Calculated properties

We ran MACE-MPA-0 (machine-learned potential) on Zn₂Mg₃O₅ in R-3m, #166 and found that its wavenumber of the lowest-lying optical phonon at the Brillouin zone centre (negative if imaginary) is 88.50 cm^-1. We ran PET-OMat-S (machine-learned potential) on AlB₂AsPSb in Cm, #8 and found that its average volume per atom is 17.8 Å³/atom. We ran mBEEF on RuLuNaH₆ in F-43m, #216 (shear strain of +2.25% between the [110] and [001] directions) and found that its theoretical band gap is 3.32 eV. When AlBN₂ in P3m1, #156 (shear strain of +6.75% between the [11-20] and [1-100] directions) is calculated with DFT-PBEsol, the mean NN distance is 1.618 Å, the minimum distance from B to its nearest neighbors is 1.516 Å and the d_max from B to its first coordination shell is 1.516 Å. We ran DFT-HSE06 on MgSnSe₂ in P6₃mc, #186 and found that its theoretical Eg (direct) is 2.060 eV. We ran DFT-r2SCAN on AlGaIn₃N₅ in R3m, #160 and found that its conduction-band effective mass is 0.08 m0. When B₂PBi in R3m, #160 is calculated with TASK (remark: doubtful: the gap is so narrow that the bands may be crossed or inverted), the theoretical Eg (direct) is 0.777 eV. When NiWTi₂ in P4/mmm, #123 is calculated with PET-OMat-S (machine-learned potential) (remark: without LO-TO splitting), the highest phonon wavenumber at q = 0 (without LO–TO splitting) is 297 cm^-1. We ran rMS-RPBEl on RhIrHf₂ in Fm-3m, #225 and found that its average volume per atom is 17.1 Å³/atom. When GaIrSr₂N in P4/mmm, #123 is calculated with WC, the average DOS within approximately ±0.2 eV of the Fermi level is 0.583 states/eV per atom. We ran rVV10 on YTeBr in Pmmn, #59 (under biaxial strain of +2% in the (001) plane) (remark: without LO-TO splitting) and found that its highest phonon wavenumber at q = 0 (without LO–TO splitting) is 183 cm^-1. When V10InGa in C2/m (-1% biaxial strain in the (100) plane) is calculated with DFT-r2SCAN, the d_max from Ga to its first coordination shell is 3.066 Å and the strain along the (100) plane normal is 0.901 %. When HgCsRbTe in F-43m, #216 is calculated with AM05, the average volume per atom is 40.7 Å³/atom. When Al₃PdHf₂ in R-3m, #166 is calculated with MACE-MPA-0 (machine-learned potential), the wavenumber of the lowest-lying optical phonon at the Brillouin zone centre (negative if imaginary) is 94.33 cm^-1. We ran OFR2 on NiAl in P213 and found that its enthalpy of formation is -0.64 eV atom⁻¹. Experimentally, NiAl (Pm-3m) has a formation enthalpy of -132.6 kJ/mol (solution calorimetry). When hafnium trisulfide (HfS₃) in P2₁/m, #11 (+3% strain applied along the [100] axis) is calculated with rVV10, the theoretical band gap is 1.16 eV. In experiments on unstrained HfS3 (P21/m), the band gap is 1.95 eV. When CuTi₃ in Fm-3m, #225 (constrained to the Ti₃Ir lattice) is calculated with DFT-r2SCAN, the spin polarization near the Fermi level is -16.25 %. When TiCu₂STe₂ in C2/m, #12 is calculated with DFT-r2SCAN, the average volume per atom is 21.9 Å³/atom. When Ge3Si in R3m (+1% biaxial strain in the (0001) plane) is calculated with DFT-HSE06, the theoretical band gap is 0.87 eV. When strontia (SrO) in P6₃/mmc, #194 (initial structure: wurtzite) is calculated with DFT-r2SCAN (remark: without LO-TO splitting), the highest phonon wavenumber at q = 0 (without LO–TO splitting) is 319 cm^-1. In experiments on SrO (Fm-3m), the highest zone-centre phonon is 227 cm⁻¹ (infrared dielectric response). When PbSn₃Si₂ in Imm2, #44 (under biaxial strain of +3.6% in the (100) plane) is calculated with DFT-PBEsol (remark: without LO-TO splitting), the highest phonon wavenumber at q = 0 (without LO–TO splitting) is 308 cm^-1. We ran DFT-PBEsol on Nb₃Ta₂C₂N₃ in P-6m2, #187 and found that its elastic stiffness constant C33 is 824.4 GPa, its elastic stiffness constant C44 is 163.4 GPa, its VRH Poisson's ratio is 0.247, its aggregate compressional wave velocity VP is 7.375 km/s, its transverse sound velocity vt of the polycrystalline aggregate is 4.276 km/s and its Debye temperature from elastic constants is 637.3 K. We ran PET-OMAD-S+D3(BJ) (machine-learned potential) on kesterite CZGS in I-4, #82 (under biaxial strain of +3% in the (100) plane) and found that its wavenumber of the lowest-lying optical phonon at the Brillouin zone centre (negative if imaginary) is 75.45 cm^-1. We ran PET-OMat-S (machine-learned potential) on Sn₃Cd₅Se₈ in R-3m, #166 (under biaxial strain of -1.5% in the (0001) plane) (remark: without LO-TO splitting) and found that its highest phonon wavenumber at q = 0 (without LO–TO splitting) is 142 cm^-1.